{"compound": "orthorhombic Hf2LaKO6", "space_group": "Imm2", "system": "(1 0 0) slab, 5.9 Å film", "method": "PBE", "electron affinity [eV]": 1.87}
{"compound": "rhombohedral ordered AlP0.5As0.5", "space_group": "R3m", "system": "(11-20) slab, 5.9 Å film", "method": "HSE06@PBE", "electron affinity [eV]": 4.91}
{"compound": "tetragonal silver indium diselenide", "system": "(1 1 0) slab, 4.3 Å film", "method": "PBE+D3", "electron affinity [eV]": 3.73}
{"compound": "Cs2PtH6", "space_group": "Fm-3m", "system": "(110) surface, 12.5 Å film", "method": "PBEsol", "electron affinity [eV]": 1.47}
{"compound": "tetragonal gallium orthophosphate", "space_group": "I-4", "system": "(1 0 0) slab, 9.9 Å film", "method": "HSE06@PBE", "electron affinity [eV]": 4.73}
{"compound": "alpha-germanium monotelluride", "system": "(11-20) slab, 8.3 Å film", "method": "PBEsol", "electron affinity [eV]": 4.09, "lab value": "GeTe (R3m): electron affinity = 4.2 eV (2e+20 carriers per cm³, from Al-Al2O3-GeTe junction, tunnelling)"}
{"compound": "orthorhombic bismuth triselenide", "space_group": "Pnma", "system": "sheet, 1 layer", "method": "optB88-vdW", "electron affinity [eV]": 4.50}
{"compound": "rock-salt PbTe", "space_group": "Fm-3m", "system": "(001) surface, 9.6 Å film", "method": "LDA", "electron affinity [eV]": 4.03, "lab value": "PbTe (Fm-3m): electron affinity = 4.6 eV"}
{"compound": "InAl2PAs2", "space_group": "I-4m2", "system": "(100) surface, 10.1 Å film", "method": "HSE06@PBE", "electron affinity [eV]": 4.25}
{"compound": "trigonal Cd2AsCl", "space_group": "P3m1", "system": "(11-20) slab, 6.6 Å film", "method": "revPBE+D3(BJ)", "electron affinity [eV]": 4.02}
{"compound": "NaBiS2", "space_group": "R-3m", "system": "(11-20) surface, 12.0 Å film", "method": "revPBE+D3(BJ)", "electron affinity [eV]": 3.01}
{"compound": "beta-germanium(IV) nitride", "space_group": "P63/m", "system": "(0001) slab, 4.6 Å film", "method": "PBEsol", "electron affinity [eV]": 5.67}
{"compound": "HfPt3S3Se5", "system": "sheet", "method": "HSE06", "remark": "doubtful", "electron affinity [eV]": 4.58}
{"compound": "wurtzite CdS", "space_group": "P63mc", "system": "(11-20) surface, 8.3 Å film", "method": "PBEsol", "electron affinity [eV]": 4.28, "lab value": "CdS (P63mc): electron affinity = 4.8 eV (single crystal, photoemission)"}
{"compound": "HfO2", "space_group": "Pca21", "system": "(100) surface, 7.8 Å film", "method": "HSE06@PBE", "electron affinity [eV]": 2.53, "lab value": "HfO2 (phase not stated): electron affinity = 2.5 eV"}
{"compound": "orthorhombic NaKTe", "space_group": "Pnma", "system": "(0 0 1) slab, 9.2 Å film", "method": "HSE06@PBE", "electron affinity [eV]": 1.46}
{"compound": "monoclinic GST-225", "space_group": "Cm", "system": "(0 1 0) slab, 6.1 Å film", "method": "PBE", "electron affinity [eV]": 3.78}
{"compound": "rhombohedral indium(II) selenide", "space_group": "R3m", "system": "sheet, 3 layers", "method": "r²SCAN+rVV10", "electron affinity [eV]": 4.56, "lab value": "InSe (layered, R3m): electron affinity = 4.45 eV (few layers)"}
{"compound": "trigonal MoSeTe", "space_group": "P-3m1", "system": "sheet, 2 layers", "method": "LDA", "electron affinity [eV]": 4.65}
{"compound": "BN", "space_group": "P-6m2", "system": "sheet, 5 layers", "method": "PBE0@PBE", "electron affinity [eV]": 0.52, "lab value": "BN (cubic, F-43m): electron affinity = -0.3 eV"}
{"compound": "rhombohedral AlBN2", "space_group": "R3m", "system": "(11-20) slab, 4.3 Å film", "method": "HSE06@PBE", "electron affinity [eV]": 3.30}
{"compound": "zinc blende magnesium selenide", "space_group": "F-43m", "system": "(1 1 0) slab, 10.5 Å film", "method": "rSCAN", "electron affinity [eV]": 3.19}
{"compound": "α-GeSe", "space_group": "Pnma", "system": "sheet, 2 layers", "method": "LDA", "electron affinity [eV]": 3.83, "lab value": "GeSe (Pnma): electron affinity = 4.27 eV (ionisation energy less the band gap)"}
{"compound": "akimotoite (magnesium metasilicate)", "space_group": "R-3", "system": "(11-20) slab, 9.4 Å film", "method": "PBE+D3(BJ)", "electron affinity [eV]": 2.86}